Computed values

## Al₇Mg₂Ba₃ [R-3m, rhombohedral]
optB86b-vdW results
density of states within about 0.4 eV of the Fermi level: 0.474 states/eV per atom

## Ga₃ZnIr₄Ca₂ [P-4m2, tetragonal], neutral Zn-on-Ca antisite, cell size N_atoms = 30
DFT-PBEsol results
density of states within about 0.4 eV of the Fermi level: 0.437 states/eV per atom

## PdAl5 [I4/mcm]
DFT-HSE06 results
density of states within about 0.4 eV of the Fermi level: 0.220 states/eV per atom

## SnPb₄S₅ (100) [I4/m, tetragonal], 4.6 Å thick layer
r2SCAN+rVV10 results
surface energy: 0.54 J/m2

## Cu₃Au₄ [I4/mmm, tetragonal]
DFT-PBEsol results
density of states within about 0.4 eV of the Fermi level: 0.297 states/eV per atom

## Zr2MoGe6 [C222], (001) surface, 20.6 Å film
DFT-HSE06 results
work function: 3.48 eV

## Li2FeSiO4 [Pmn21], Cu substituting for Fe, 1 in 4
DFT-r2SCAN results
lattice constant a: 6.221 Å
lattice constant b: 5.310 Å
lattice constant c: 4.922 Å
mean distance from the doped site to its 4 nearest neighbours: 2.072 Å
change in volume per atom: -0.403 %

## LaCa₄Se₅ [I4/mmm, tetragonal], neutral Se vacancy (next to 2 Ca and 4 La), cell size N_atoms = 30
DFT-r2SCAN results
density of states within about 0.4 eV of the Fermi level: 0.253 states/eV per atom

## Y8CTe3S3 [R-3m], Se substituting for S, 1 in 6
DFT (LDA) results
remark: doubtful: it includes the strain energy of another functional's geometry
substitution energy: 0.86 eV

## In₂PdRh [P4/mmm, tetragonal], substitutional Sn impurity at the In site, 1 of 16 replaced
DFT-PBEsol results
substitution energy: 0.20 eV

## ZnRh₂Ge (110) [Fm-3m, cubic], 4.2 Å thick layer
optB88-vdW results
density of states within about 0.2 eV of the Fermi level: 0.553 states/eV per atom

## ordered Zr₀.₅Ti₀.₅O₂ (100) [P-42₁m, tetragonal], 9.4 Å thick layer
DFT-HSE06 results
ionization potential: 8.57 eV

## Cs3OsO4 [I4/mmm]
DFT-PBEsol results
density of states within about 0.4 eV of the Fermi level: 0.445 states/eV per atom
spin polarisation near the Fermi level: 62.44 %
largest spin moment on one atom: 0.421 μB

## Mg2TaN3 [C2/c]
DFT-PBEsol results
volume: 12.2 Å³/atom

## Hf₃SSe₂Te₃ [R3, rhombohedral], ultrathin sheet, N = 2 layers
r2SCAN+D3(BJ) results
ionization potential: 4.89 eV

## trigonal lithium niobate, substitutional Si impurity at the Li site, Si doping level: 25%
DFT-r2SCAN results
remark: doubtful
largest spin moment on one atom: 0.735 μB

## Al₃CuMg₃Ge₂ [P31m, trigonal], substitutional Bi impurity at the Ge site, 1 of 6 replaced
optB86b-vdW results
remark: doubtful: it includes the strain energy of another functional's geometry
substitution energy: 0.96 eV

## ZrAsS [C2/m, monoclinic], neutral interstitial N atom, cell size N_atoms = 30
DFT-r2SCAN results
density of states within about 0.4 eV of the Fermi level: 0.120 states/eV per atom

## In₂Cu₃Pd₄ [C2/m, monoclinic]
DFT-PBEsol results
transverse speed of sound in a polycrystal: 1.975 km/s
elastic Debye temperature: 271.3 K

## PbTe, (11-20) film, about 11 Å thick, with Hg for the outermost Pb
DFT-PBEsol results
mean distance to the nearest neighbour: 2.994 Å
height between the outermost atoms: 9.042 Å
distance from a replaced site to the nearest atom of the rest of the film: 2.769 Å

## YPtSn [P-62m], (10-10) surface, 12.9 Å film
DFT (LDA) results
density of states within about 0.2 eV of the Fermi level: 0.559 states/eV per atom

## Ag2ZnSiS4 [Pmn21], B substituting for Si, 1 in 4
DFT-HSE06 results
calculated widest gap near the Fermi level: 2.408 eV
calculated gap between filled and empty levels: 0.000 eV
observed: undoped Ag2ZnSiS4 (Pc): optical gap = 3.28 eV (at an unstated temperature, by diffuse reflectance spectroscopy)

## TlMoOCl₄ [C2, monoclinic]
rVV10 results
magnetic moment: 0.14 μB/atom

## Sn₄Sr₃Sb [I4/mcm, tetragonal], neutral Sb-on-Sn antisite, 32-atom cell, chemical potentials of the pure elements
DFT-r2SCAN results
remark: doubtful: it includes the strain energy of another functional's geometry
formation energy: -0.41 eV